crystal, space group, case, theory, volume [Å^3/atom], measured
InB4N2P3, R3m, -, BEEF-vdW, 11.5, -
PbPt7, #225, -, GGA-PBEsol, 15.9, -
Cu3Ga4PdY2, #115, -, HSE12s, 17.5, -
CsNaPo, #129, -, HSE, 43.6, -
C6H6AlIO2, #2, under 0.5 GPa pressure, HSE06+D3, 11.9, -
Li2MoS4, #121, -, r2SCAN+rVV10, 23.7, -
CV2, #164, +1.2% [0001] uniaxial strain, GFN1-xTB (tight binding), 10.9, unstrained CV2 (Pbcn): volume = 10.99 Å³/atom (diffraction)
Cu4MoRh, #216, -, r²SCAN, 12.4, -